| crystal | space group | case | theory | remark | result | measured |
|---|---|---|---|---|---|---|
| ZrMoN₂ | P3̄m1, trigonal | biaxially strained by +0.5% in the (112̄0) plane | PET-MAD-S 1.6 (machine-learned potential) | - | strain energy Es 0.807 meV per atom; half-trace of the in-plane stress tensor (compression negative) 2.373 GPa | - |
| Ba₂ZrSnO₆ | Fm3̄m, cubic | biaxially strained by +2% in the (001) plane | PBE | - | crystal density 6.289 g/cm³; ⟨dNN⟩ 2.286 Å; shortest Zr–X distance (X in the first shell) 2.087 Å; distance from zirconium to the furthest atom in its first coordination sphere 2.145 Å; relative change in the (001) interplanar spacing -1.169 % | - |
| SnBiSbSe₄ | - | 2D sheet | PBEsol | - | calculated lowest direct bandgap 0.765 eV | - |
| Cu₃Mg₂CdSb₄ | P4̄2m, tetragonal | - | PBEsol | - | crystal density 5.816 g/cm³; ⟨dNN⟩ 2.667 Å; unit cell dimension a 6.062 Å; unit-cell edge length c 6.517 Å; mean bond length between the Sb site and its 6 nearest neighbours 2.729 Å | - |
| LaScPb | I4/mmm | - | LDA+SOC | doubtful: it includes the strain energy of another functional's geometry | heat of formation -0.49 eV per atom | - |
| CsHgAs₃O₆ | R3, rhombohedral | - | MACE-MPA-0 (machine-learned potential) | - | lowest Γ-point phonon frequency excluding acoustic modes (imaginary reported as negative) 50.14 cm⁻¹ | - |
| NbOI₂ | - | 2D sheet | LDA | doubtful | EA 4.85 eV | - |
| Sc3RuIr2P3 | Amm2 | +2% biaxial strain in the (010) plane, other dimensions held | LDA | - | near-Fermi-level density of states (DOS, window half-width ≈ 0.2 eV) 0.519 states/eV per atom; strain energy Es 16.82 meV per atom; half-trace of the in-plane stress tensor (compression negative) 8.768 GPa | - |
| RbLiFBr | R3m, rhombohedral | - | SevenNet-l3i5+D3(BJ) (machine-learned potential) | - | heat of formation -2.20 eV per atom | - |
| In₄AlAs₂Sb₃ | R3m, rhombohedral | - | PET-OMAD-S (machine-learned potential) | - | heat of formation -0.12 eV per atom | - |
| Tl₂NiC₂O₆ | R3̄, rhombohedral | - | PBE+U | - | unit cell dimension a 4.958 Å; unit-cell edge length c 24.95 Å | - |
| AgCu₅Sn₂ | Pm, monoclinic | biaxially strained by -2% in the (010) plane | PBEsol | - | cell volume per atom 14.4 Å3/atom | - |
| SrHfS₃ | Pm3̄m, cubic | - | MACE-MPA-0 (machine-learned potential) | - | shear modulus (VRH average) 37.54 GPa; VRH Young's modulus 96.37 GPa; stiffness matrix element C11 146.4 GPa; stiffness matrix element C12 38.04 GPa; stiffness matrix element C44 29.26 GPa; VRH Poisson's ratio 0.283 | - |
| AlGa₃O₆ | R3, rhombohedral | biaxially strained by -1.6% in the (101̄0) plane | PBE+D3 | - | calculated E_gap 3.46 eV | Al0.5Ga1.5O3 (alloy, monoclinic beta, C2/m): band gap 5.15 eV (film, XPS energy loss onset) |
| NaAgH₂O₂ | Pm, monoclinic | - | PBE | - | unit cell dimension a 3.414 Å; lattice parameter b 3.497 Å; unit-cell edge length c 5.934 Å; crystal density 3.961 g/cm³; ⟨dNN⟩ 1.457 Å; conventional unit-cell parameter β 102.7 ° | - |
| TaNb₂N₃ | P6̄m2, hexagonal | biaxially strained by +1.5% in the (0001) plane | PBEsol | - | cell volume per atom 10.9 Å3/atom | - |
| ScPb₂NbO₆ | Pmm2, orthorhombic | - | LDA | - | heat of formation -2.70 eV per atom | - |
| Pb4CGe3 | Amm2 | - | PBEsol | - | crystal density 7.886 g/cm³; ⟨dNN⟩ 2.518 Å; unit cell dimension a 4.258 Å; lattice parameter b 8.611 Å; unit-cell edge length c 12.16 Å; average distance from the Pb site to its first coordination shell 2.535 Å | - |
| Zr₂NSe | R3̄m, rhombohedral | - | PBEsol | - | crystal density 7.293 g/cm³; ⟨dNN⟩ 2.402 Å; unit cell dimension a 3.436 Å; unit-cell edge length c 18.41 Å; mean bond length between the Se site and its 6 nearest neighbours 2.785 Å | - |
| ZrNCl | R3̄m, rhombohedral | pressure: 1.5 GPa | vdW-DF-cx | - | calculated lowest direct bandgap 2.097 eV | ZrNCl (R-3m) at ambient pressure: smallest direct gap 3.4 eV (at an unstated temperature, by optical absorption) |
| AlSi₂NbO₈ | I4̄m2, tetragonal | - | MACE-MPA-0+D3(BJ) (machine-learned potential) | without LO-TO splitting | ω_max(Γ) 1033 cm⁻¹ | - |
| LiHNb₂O₆ | R3, rhombohedral | - | PBE | doubtful: the k-points may have missed a band edge, or a crossing of bands | electron effective mass m* 1.79 m_0 | - |
| SnSb₂Se₂Te₂ | - | 2D sheet | RPBE | doubtful | ionisation energy 4.51 eV | - |
| Mn₂AsBr | R3m, rhombohedral | - | r²SCAN+rVV10 | doubtful: it includes the strain energy of another functional's geometry | heat of formation -0.38 eV per atom | - |
| Ru₂GeSi | P4/mmm, tetragonal | pressure: 8 GPa | BLYP | doubtful | near-Fermi-level density of states (DOS, window half-width ≈ 0.2 eV) 0.174 states/eV per atom | - |
| W2S3Se | - | sheet, +2% uniaxial strain along a shortest lattice vector | GFN1-xTB (tight binding) | - | calculated E_gap 2.00 eV | - |
| Ni₂GaGe₄ | P4/mbm, tetragonal | - | PBE | - | unit cell dimension a 8.954 Å; unit-cell edge length c 2.757 Å | - |
| CaLu2Ni2In7 | R-3m | - | PBE | - | unit cell dimension a 5.983 Å; unit-cell edge length c 26.68 Å | - |
| Tl₃TaSe₄ | I4̄3m, cubic | - | PBEsol | without LO-TO splitting | ω_max(Γ) 273 cm⁻¹ | - |
| ZrBr | R3̄m, rhombohedral | - | r²SCAN+rVV10 | doubtful | near-Fermi-level density of states (DOS, window half-width ≈ 0.2 eV) 0.171 states/eV per atom | - |
| HfZrTiGeO₈ | I4̄, tetragonal | uniaxially strained by -0.75% along [001] | PBEsol | - | strain energy Es 0.587 meV per atom; uniaxial normal stress (compression negative) -2.147 GPa | - |
| RhAl₃ | P6̄m2, hexagonal | - | PET-OMat-S (machine-learned potential) | without LO-TO splitting | ω_max(Γ) 338 cm⁻¹ | - |